| Formula | Symmetry | System | lab value | Method | Result |
|---|---|---|---|---|---|
| As₂Ge₃Sb | C2/m, no. 12 | (001)-plane biaxial strain: -1.5% | - | r2SCAN+D3(BJ) | energy relative to the unstrained structure 4.130 meV/atom; average of the two in-plane principal stresses (tension taken as positive) -1.712 GPa |
| ordered K₀.₂₅Cs₀.₇₅I | Cmmm, no. 65 | - | - | r2SCAN-L | average volume per atom 54.3 Å³/atom |
| O₆SrTa₂ | P4/mmm, no. 123 | - | O6SrTa2 (Pnma): volume = 13.12 Å³/atom (diffraction) | revTPSS | average volume per atom 13.9 Å³/atom |
| Ag₂Al₂Cu | I4/mmm, no. 139 | - | - | DFT (LDA) | DOS near E_F (about ±0.2 eV) 0.286 states/eV per atom |
| YCdAsO | P4/nmm | on the lattice of YZnAsO | - | DFT-PBEsol | elastic modulus C13 73.67 GPa; elastic modulus C33 144.9 GPa; elastic modulus C44 48.01 GPa; VRH Poisson's ratio 0.293; polycrystalline P-wave velocity 5.120 km s⁻¹; isotropic aggregate V_S 2.772 km s⁻¹ |
| C4H12Ag2N4O8Pt | P21/c | at 1.5 GPa | C4H12Ag2N4O8Pt (P21/c) at ambient pressure: volume = 10.39 Å³/atom (120 K, diffraction) | rVV10 | average volume per atom 9.7 Å³/atom |
| Hg₃PbS₄ | P4̄3m, no. 215 | - | - | rSCAN | electron effective mass 0.47 m_e |
| BaCaMg4As4 | Cmmm | - | - | AK13 | lowest photon energy hν with α ≥ 10 μm⁻¹ 2.723 eV; reflectance R at λ = 589 nm 27.54 %; refractive index at a wavelength of 589 nm 3.208; imaginary refractive index (589 nm) 0.005; refractive index at a wavelength of 193 nm 1.373; imaginary refractive index (193 nm) 2.332 |